compound & symmetry & system & method & remark & result & measured \\
\hline
Ti$_3$Sn$_2$N$_5$ & C2/m, #12 & -3% biaxial strain in the (010) plane & DFT (PBEsol) & - & atomic volume 11.3 Å3/atom & - \\
MnAu3Cd & P21/m & - & SevenNet-0 (machine-learned potential) & - & compression modulus 102 GPa & - \\
Hf$_3$MoC$_4$ & I4/mmm, #139 & - & DFT (PBEsol) & - & average DOS within approximately ±0.2 eV of the Fermi level 0.346 states/eV per atom; G$_H$ 198.9 GPa; E$_{VRH}$ 480.4 GPa; elastic constant C$_{11}$ 601.1 GPa; elastic constant C$_{12}$ 113.0 GPa; elastic constant C$_{13}$ 114.1 GPa & - \\
PbHfS$_3$ & R-3c, #167 & - & r2SCAN meta-GGA & - & ΔE relative to Pm-3m -153.9 meV atom⁻¹ & - \\
Ca$_2$ScAuS$_6$ & Fm-3m, #225 & - & r2SCAN meta-GGA & - & average DOS within approximately ±0.2 eV of the Fermi level 0.522 states/eV per atom & - \\
C2H5O3Re & P21/c & at 6 GPa & SCAN & - & electron effective mass m* 3.15 m_e & - \\
C$_4$H$_8$N$_{10}$O$_8$ & P-1, #2 & - & rVV10 & without LO-TO splitting & highest Γ-point phonon frequency 3344 cm^-1 & - \\
Hf4Pd2AgAu5 & I4mm & I4mm order with 40% unlike pairs & r2SCAN meta-GGA & - & average DOS within approximately ±0.4 eV of the Fermi level 0.287 states/eV per atom & - \\
Ta$_2$MoO$_8$ & Cmm2, #35 & - & DFT-LDA & - & calculated minimum direct energy gap 1.593 eV & - \\
WS$_2$ & - & atomically thin sheet & DFT-LDA & - & lowest zone-centre optic mode frequency (negative when imaginary) 299.8 cm^-1 & - \\
Ga$_7$P$_5$As$_2$ & I-4m2, #119 & - & MACE-MPA-0+D3(BJ) (machine-learned potential) & - & compression modulus 83 GPa & - \\
AgIn$_8$ & I4/mmm, #139 & at 2 GPa & PET-OMAD-S (machine-learned potential) & - & atomic volume 23.3 Å3/atom & - \\
NbS$_2$ & - & atomically thin sheet & WC & - & average DOS within approximately ±0.2 eV of the Fermi level 0.624 states/eV per atom & - \\
FeCo$_5$Al$_4$ & P4/mmm, #123 & at 5 GPa & r2SCAN meta-GGA & - & magnetization M 0.55 μB per atom & - \\
Nb$_2$CoIrSi$_2$ & P-4m2, #115 & - & DFT-LDA & - & calculated minimum direct energy gap 0.568 eV & - \\
TiAl3-type VPt$_3$ & - & -3% uniaxial strain along [001] & SevenNet-0 (machine-learned potential) & - & atomic volume 15.0 Å3/atom & unstrained VPt3 (I4/mmm): volume = 14.58 Å³/atom (diffraction) \\
Ag2HgGeSOTe2 & P1 & +1% biaxial strain in the (001) plane & DFT (PBEsol) & - & calculated band gap 0.00 eV & - \\
BaAl$_2$ZrO$_6$ & P2$_1$/c, #14 & at 5 GPa & r2SCAN meta-GGA & - & unit-cell parameter a 5.433 angstrom; b 5.141 angstrom; cell length c 10.46 angstrom; crystal density 4.772 g/cm3; average nearest-neighbor distance ⟨d$_{NN}$⟩ 1.855 angstrom; shortest Zr–neighbor distance in the first coordination shell 1.996 angstrom & - \\
Ta$_3$NbO$_6$ & P-1, #2 & - & r2SCAN meta-GGA & - & atomic volume 13.7 Å3/atom & - \\
C$_2$H$_{12}$F$_6$N$_2$Si & C2/c, #15 & at 3 GPa & evGW0@r2SCAN & - & calculated minimum direct energy gap 11.88 eV & - \\
cubic KNbO$_3$ & - & - & vdW-DF-C09 & - & calculated band gap 1.39 eV & - \\
MgSnSSe & P6$_3$mc, #186 & on the lattice of CdSnSSe & DD-RSH-CAM & - & energy at which optical absorption first reaches 10 per micrometre 2.885 eV; reflectance (589 nm) 21.95 %; n at 589 nm 2.763; Im(ñ) at 589 nm 0.000; n at 193 nm 1.935; Im(ñ) at 193 nm 1.301 & - \\
Ruddlesden–Popper Sr$_3$Ru$_2$O$_7$ & I4/mmm, #139 & +1% biaxial strain in the (110) plane & MACE-MPA-0 (machine-learned potential) & - & strain energy E$_s$ 1.733 meV atom⁻¹; average in-plane stress (σ$_{xx}$ + σ$_{yy}$)/2 (tensile > 0) 2.044 GPa & - \\
AuAl & P2$_1$3, #198 & - & DFT (PBEsol) & - & atomic volume 16.4 Å3/atom & - \\
Sc$_2$InS & R-3m, #166 & -3% uniaxial strain along [1-100] & r2SCAN meta-GGA & - & average DOS within approximately ±0.2 eV of the Fermi level 0.487 states/eV per atom; ⟨v$_F$⟩ 4.172 10⁵ m/s; strain energy E$_s$ 5.882 meV atom⁻¹; axial stress under uniaxial loading (tensile positive) -3.086 GPa & - \\
RbNa$_5$As$_2$ & Immm, #71 & - & DFT (PBEsol) & - & atomic volume 31.3 Å3/atom & - \\
FeWP2 & P-6m2 & - & LAK & - & calculated band gap 0.00 eV & - \\
La$_6$C$_2$BiSb & Fm-3m, #225 & - & mBEEF & - & atomic volume 27.7 Å3/atom & - \\
COS & R3m, #160 & - & rVV10 & - & calculated minimum direct energy gap 4.597 eV & - \\
Rb$_2$LiAsF$_6$ & Fm-3m, #225 & - & HSE06 hybrid DFT & - & calculated minimum direct energy gap 6.261 eV & - \\
CaAg2S2 & P-3m1 & - & r2SCAN+rVV10 & - & harmonic average of the effective mass of holes over crystal directions 0.478 m_e; median optical transition energy E$_{med}$ 5.690 eV & - \\
Nb$_2$Br$_7$Cl & Cm, #8 & - & r2SCAN+rVV10 & - & electron effective mass m* 1.83 m_e & - \\